Computed values

Within LDA, K4NiSb2S8 (space group P-1) is found to have an E$_f$ of -0.75 eV per atom.

B$_4$NiTi (space group Cmmm, #65) was studied in PBEsol+DMFT, where its computed energy gap equals 0.00 eV.

Within HSE06+BSE, anatase O$_2$Ti (-1% biaxial strain in the (100) plane) is found to have an E$_b$ (lowest direct exciton) of 0.333 eV, an E$_X$ (lowest bright state) of 3.641 eV and a BSE refractive index at 589 nm of 2.558. As measured, O2Ti (I41/amd) has an exciton binding of 0.18 eV (for the direct exciton, relative to the direct gap, at 20 K, by photoemission and ellipsometry, on an n-doped single crystal). As measured, unstrained O2Ti (anatase, I41/amd) has a refractive index of 2.6 (at 589 nm, natural mineral).

Within SevenNet-l3i5 (machine-learned potential), Cl$_6$CsCuPdRb (space group I$\bar{4}$m2, #119) (remark: doubtful: the cell and its end members may not have kept one structure) is found to have an alloy formation enthalpy from the I4/mmm parent compounds Cs$_2$PdCuCl$_6$ and Rb$_2$PdCuCl$_6$ of -5.668 meV atom⁻¹.

Within r2SCAN, Al$_3$Ga$_2$N$_3$P$_2$ (space group R3m, #160) (at 2.5 GPa) is found to have a lowest Γ-point phonon frequency excluding acoustic modes (imaginary reported as negative) of 69.77 cm⁻¹.

CuAgMnSbS4 (space group I-4) was studied in MACE-MPA-0 (machine-learned potential) (remark: doubtful: the cell and its end members may not have kept one structure), where its alloy formation enthalpy from the I$\bar{4}$2m parent compounds Cu$_2$MnSbS$_4$ and Ag$_2$MnSbS$_4$ equals 0.772 meV atom⁻¹.

Within PBEsol, Na$_3$O$_8$P$_2$Y (space group C2/m, #12) is found to have a computed direct gap E$_g$,dir of 4.799 eV.

AuPd$_3$W$_2$ (space group Pmm2, #25) was studied in EAM (force field), where its lowest Γ-point phonon frequency excluding acoustic modes (imaginary reported as negative) equals 10.24 cm⁻¹.